DFT results

When TaMo3S4Se4 (P3m1, no. 156) (+2% biaxial strain in the (0001) plane, other dimensions held) is calculated with GFN1-xTB (tight binding) (remark: doubtful: it relaxed to a cell whose proportions differ from the given one's by over 8%), the DOS within ~0.4 eV of E_F is 0.281 states/eV per atom, the energy relative to the unstrained structure is 8.151 meV per atom and the average in-plane stress (σ_xx + σ_yy)/2 (tensile > 0) is 3.313 GPa. When NbWS4 (P-6m2) is calculated with GFN1-xTB (tight binding), the cell volume per atom is 16.8 Å^3/atom. When Pt5S4 (P2_1/c, no. 14) is calculated with PET-OMAD-S (machine-learned potential), the bulk modulus K is 165 GPa. When OsSi (osmium monosilicide) (Pm-3m, no. 221) is calculated with DFT (LDA), the cell volume per atom is 12.6 Å^3/atom. In the lab, OsSi (P213) shows a volume of 13.22 Å³/atom (diffraction). We ran DFT (PBEsol) on CaSc2Si2O8 (P-3c1, no. 165) and found that its calculated direct band gap is 4.673 eV. We ran MACE-MPA-0+D3(BJ) (machine-learned potential) on InGa5P3As3 (Pm) (+3% uniaxial strain along [001]) and found that its cell volume per atom is 22.7 Å^3/atom. We ran rSCAN on Cd4Pb2S3Se3 (P3m1, no. 156) and found that its directional harmonic mean hole mass ⟨1/m_h*⟩⁻¹ is 1.113 m_e. When Cd3SeTe2 (Imm2) is calculated with DFT (LDA), the bulk modulus K is 48 GPa.